B2 AuZn (Pm-3m) by DFT (r2SCAN) -> elastic stiffness coefficient c44 51.77 GPa, ν_VRH 0.415; vs experimental value: C44 = 66.6 GPa (single crystal, 0 K, resonant ultrasound spectroscopy)
CuAl2-type Zr₂Fe, +1.5% uniaxial deformation along [100], cell otherwise fixed by DFT (r2SCAN) -> frequency of the lowest Γ-point optical mode (negative values denote imaginary frequencies) 74.03 cm-1
LiSrGaP2 (I-4m2) by DFT (PBEsol) -> theoretical density 3.923 g/cc, mean distance to the closest neighbouring atom 2.599 angstrom, unit-cell parameter a 3.885 angstrom, c-axis length 12.69 angstrom, ⟨d_NN⟩ (Sr site, 8-fold coordination) 3.226 angstrom
Fe2CoPd5 (P4/mmm) by PET-OMat-S (machine-learned potential) -> average volume per atom 14.1 Å3/atom
HfZrO₄ (P-4m2) by optB88-vdW -> average volume per atom 11.4 Å3/atom
Hg₄SSeTe₂ (R3m) by PET-OMAD-S (machine-learned potential) -> elastic stiffness coefficient c44 10.40 GPa, ν_VRH 0.375, polycrystalline longitudinal sound velocity 2.781 km/s, transverse sound velocity v_t of the polycrystalline aggregate 1.244 km/s, θ_D^el 133.4 K
Ta₂NbPAs₂ (Pm) by DFT (PBEsol) -> density of states within about 0.2 eV of the Fermi energy 0.424 states/eV per atom
Ge₄STe₃ (Pm), +4.5% biaxial strain parallel to (010) by r²SCAN+rVV10 -> directional harmonic mean hole mass ⟨1/m_h*⟩⁻¹ 0.186 m0, half-trace of the in-plane stress tensor (compression negative) 1.096 GPa
La2YAl3O9 (Cmmm) by DFT (PBE) -> average volume per atom 10.8 Å3/atom
LuGa₂AlS₆ (R3), +3% biaxial strain parallel to (0001) by rev-vdW-DF2 -> electron effective mass 0.19 m0
MgZn₃Se₄ (P3m1) by DFT (PBEsol) -> θ_D^el 257.4 K
orthorhombic tridymite (SiO₂) (C222₁), [100] axis strained uniaxially by +0.8% by SevenNet-l3i5+D3(BJ) (machine-learned potential) (remark: without LO-TO splitting) -> ω_max(Γ) 1218 cm-1; vs experimental value: unstrained SiO2 (rutile (stishovite), P42/mnm): highest zone-centre phonon = 967 cm⁻¹ (Raman scattering)
Lu2GaAlO6 (R3) by DFT (r2SCAN) -> average volume per atom 11.3 Å3/atom
La₂Sb (I4/mmm) by vdW-DF2 -> average volume per atom 36.4 Å3/atom; vs experimental value: volume = 32.32 Å³/atom (diffraction)
Sn2Ga2Te5 (P-3m1), on the lattice of Ge2Ga2Te5 by rVV10 -> mean distance to the closest neighbouring atom 2.934 angstrom, ⟨d_NN⟩ (Sn site, 6-fold coordination) 3.087 angstrom
orthorhombic InS, under biaxial strain of -2.25% in the (001) plane, other dimensions fixed by DFT (PBEsol) -> mean distance to the closest neighbouring atom 2.489 angstrom, minimum first-shell distance around In 2.489 angstrom, longest In–X distance (X = first-shell neighbor) 2.729 angstrom
B2 HfPt (Pm-3m) by DFT (LDA) -> average volume per atom 17.4 Å3/atom; vs experimental value: volume = 16.85 Å³/atom (diffraction)
Ga5AlP6 (P31m) by HSE06@PBE -> computed bandgap energy 2.21 eV
CdI2-type FeI₂, -3% biaxial strain parallel to (0001) by rev-vdW-DF2 -> unit-cell parameter a 3.841 angstrom, c-axis length 6.746 angstrom, theoretical density 5.966 g/cc, mean distance to the closest neighbouring atom 2.773 angstrom, minimum first-shell distance around Fe 2.773 angstrom, longest Fe–X distance (X = first-shell neighbor) 2.773 angstrom; vs experimental value: unstrained FeI2 (CdI2 type, P-3m1): a = 4.048, c = 6.764 Å; unstrained FeI2 (hexagonal, P-3m1): density = 5315 kg/m³ (298 K)
MnAuP (P-62m) by DFT (PBEsol) -> computed bandgap energy 0.00 eV
alumotantite (AlTaO₄) by DFT (LDA) -> electron effective mass 0.84 m0
TaWSe₂Te₂ (P-6m2) by rev-vdW-DF2 -> theoretical density 9.104 g/cc, mean distance to the closest neighbouring atom 2.673 angstrom, unit-cell parameter a 3.487 angstrom, c-axis length 13.48 angstrom, ⟨d_NN⟩ (Ta site, 6-fold coordination) 2.615 angstrom
Si₅Sn (R32) by PW91 -> density of states within about 0.2 eV of the Fermi energy 0.400 states/eV per atom
6H-CdI2 (P-3m1), +3% biaxial strain in the (0001) plane by PET-OMAD-S+D3(BJ) (machine-learned potential) -> average volume per atom 33.4 Å3/atom; vs experimental value: unstrained CdI2 (P3m1): volume = 35.47 Å³/atom (diffraction)
θ-TaN (P-6m2) by SCAN -> DOS at E_F 0.029 states/eV per atom
HfZr₂Ti₂N₅ (R3m), +1.6% biaxial strain parallel to (0001) by PET-OMAD-S (machine-learned potential) -> E(ε) − E(0) 6.625 meV/atom, half-trace of the in-plane stress tensor (compression negative) 6.116 GPa
RuAl (P2₁3), in the RuSi lattice by DFT (LDA) -> mean distance to the closest neighbouring atom 2.398 angstrom, ⟨d_NN⟩ (Al site, 13-fold coordination) 2.680 angstrom
NaBiO2 (C2/m) by DFT (LDA) -> formation energy -1.32 eV/atom
HfTiNbN₃ (P3m1), -2.4% biaxial strain parallel to (0001) by optB88-vdW -> average volume per atom 10.4 Å3/atom
V3SnS8, sheet by DFT (r2SCAN) (remark: doubtful: it includes the strain energy of another functional's geometry) -> formation energy -0.78 eV/atom
half-Heusler LiMgP (F-43m), -0.5% uniaxial strain along [110] by DFT (r2SCAN) -> average volume per atom 17.8 Å3/atom
Mg₂Br₃I (P3m1) by DFT (r2SCAN) -> computed smallest direct gap 3.795 eV